DFT results

CaMgAsI in Pmm2, +2% biaxial strain in the (001) plane
functional: PBE+D3(BJ)
remark: without LO-TO splitting
highest-frequency Γ mode without LO–TO splitting: 328 cm^-1

AlGaIn2O6 in R3
functional: SevenNet-0 (machine-learned potential)
remark: without LO-TO splitting
highest-frequency Γ mode without LO–TO splitting: 625 cm^-1

PdCoFe in P3m1
functional: MACE-MPA-0 (machine-learned potential)
remark: without LO-TO splitting
highest-frequency Γ mode without LO–TO splitting: 240 cm^-1

ZrPbO2Se in P4/mmm
functional: PBEsol
remark: without LO-TO splitting
highest-frequency Γ mode without LO–TO splitting: 405 cm^-1

TiZrO4 in I-4m2, under biaxial strain of +1.6% in the (001) plane
functional: PBE
remark: without LO-TO splitting
highest-frequency Γ mode without LO–TO splitting: 601 cm^-1
experiment: unstrained TiZrO4 (zirconium titanate, Zr/Ti disordered, Pbcn): highest zone-centre phonon = 790 cm⁻¹ (powder, Raman spectroscopy)

Zn3HgS2Se2 in P3m1
functional: r2SCAN
remark: without LO-TO splitting
highest-frequency Γ mode without LO–TO splitting: 319 cm^-1

perovskite MgGeO3
functional: rigid-ion Morse (force field)
remark: without LO-TO splitting
highest-frequency Γ mode without LO–TO splitting: 914 cm^-1
experiment: MgGeO3 (R-3): highest zone-centre phonon = 719 cm⁻¹ (powder, 293 K, Raman spectroscopy)

rock salt LaP
functional: PET-OMAD-S (machine-learned potential)
remark: without LO-TO splitting
highest-frequency Γ mode without LO–TO splitting: 146 cm^-1

GeSe, sheet, +2.25% uniaxial strain along a shortest lattice vector, other dimensions held
functional: LDA
remark: without LO-TO splitting
highest-frequency Γ mode without LO–TO splitting: 242 cm^-1

VTaTiSi6 in P2
functional: PET-MAD-S 1.6 (machine-learned potential)
remark: without LO-TO splitting
highest-frequency Γ mode without LO–TO splitting: 411 cm^-1

In2SnS2Te2 in I-4m2
functional: PET-MAD-S 1.6 (machine-learned potential)
remark: without LO-TO splitting
highest-frequency Γ mode without LO–TO splitting: 270 cm^-1

PbHgGd in P6_3/mmc
functional: PET-OMat-S (machine-learned potential)
remark: without LO-TO splitting
highest-frequency Γ mode without LO–TO splitting: 112 cm^-1

Cd2SeS in P-4m2
functional: PBEsol
remark: without LO-TO splitting
highest-frequency Γ mode without LO–TO splitting: 251 cm^-1

TiO2 in P3_221
functional: PBEsol
remark: without LO-TO splitting
highest-frequency Γ mode without LO–TO splitting: 975 cm^-1
experiment: TiO2 (rutile, P42/mnm): highest zone-centre phonon = 826 cm⁻¹ (single crystal, B2g mode)

Rb2Te in P6_3/mmc
functional: PET-MAD-S 1.6 (machine-learned potential)
remark: without LO-TO splitting
highest-frequency Γ mode without LO–TO splitting: 109 cm^-1

4H-SiC, under 4 GPa pressure
functional: PBEsol
remark: without LO-TO splitting
highest-frequency Γ mode without LO–TO splitting: 927 cm^-1
experiment: SiC (3C (zinc blende), F-43m) at ambient pressure: highest zone-centre phonon = 797.5 cm⁻¹ (292 K, FTIR reflectance)

GaCe2Sb4As in I4mm
functional: PET-OMat-S (machine-learned potential)
remark: without LO-TO splitting
highest-frequency Γ mode without LO–TO splitting: 151 cm^-1

CrInNa2O4 in C2/m
functional: MACE-MPA-0 (machine-learned potential)
remark: without LO-TO splitting
highest-frequency Γ mode without LO–TO splitting: 504 cm^-1

L10 PtNi in P4/mmm
functional: PBEsol
remark: without LO-TO splitting
highest-frequency Γ mode without LO–TO splitting: 258 cm^-1

Al4Sb3As in P-43m
functional: MACE-MPA-0+D3(BJ) (machine-learned potential)
remark: without LO-TO splitting
highest-frequency Γ mode without LO–TO splitting: 316 cm^-1

AlGa5N6 in Cm
functional: GFN1-xTB (tight binding)
remark: without LO-TO splitting
highest-frequency Γ mode without LO–TO splitting: 516 cm^-1

Al2PSb in P-4m2, +3.6% [110]/[001] shear strain
functional: PBE+D3(BJ)
remark: without LO-TO splitting
highest-frequency Γ mode without LO–TO splitting: 395 cm^-1

Fe13Si3 in Pm-3m
functional: SevenNet-0 (machine-learned potential)
remark: without LO-TO splitting
highest-frequency Γ mode without LO–TO splitting: 338 cm^-1

TaSbBr, 2D sheet, with the lattice vectors of TaAsBr
functional: MACE-MPA-0 (machine-learned potential)
remark: without LO-TO splitting
highest-frequency Γ mode without LO–TO splitting: 145 cm^-1

hcp Mg, under biaxial strain of +1.5% in the (10-10) plane
functional: PBE
remark: without LO-TO splitting
highest-frequency Γ mode without LO–TO splitting: 232 cm^-1
experiment: unstrained Mg (hcp, P63/mmc): highest zone-centre phonon = 7.23 THz (290 K, Γ3+ mode, from force-constant fit to measured phonon data)

TaS2, 2D sheet, in-plane εxx = εyy = +1.5%
functional: PBEsol
remark: without LO-TO splitting
highest-frequency Γ mode without LO–TO splitting: 368 cm^-1

AuCo3 in Pm-3m
functional: PET-OMat-S (machine-learned potential)
remark: without LO-TO splitting
highest-frequency Γ mode without LO–TO splitting: 224 cm^-1

WTaSi4 in Cmmm, uniaxial strain ∥ [001]: -2.25%
functional: PBEsol
remark: without LO-TO splitting
highest-frequency Γ mode without LO–TO splitting: 415 cm^-1

SnSiC2 in R3m, under biaxial strain of +2.4% in the (0001) plane
functional: RPBE+D3
remark: without LO-TO splitting
highest-frequency Γ mode without LO–TO splitting: 780 cm^-1

In3AgAs2Se2 in P-4m2
functional: PBEsol
remark: without LO-TO splitting
highest-frequency Γ mode without LO–TO splitting: 220 cm^-1

Ti2SrBaO6 in P4/mmm, (100) biaxial strain, ε∥ = +2.4%, ε⊥ = 0
functional: PBEsol
remark: without LO-TO splitting
highest-frequency Γ mode without LO–TO splitting: 641 cm^-1

Zn3Mg2O5 in Imm2
functional: SevenNet-0 (machine-learned potential)
remark: without LO-TO splitting
highest-frequency Γ mode without LO–TO splitting: 554 cm^-1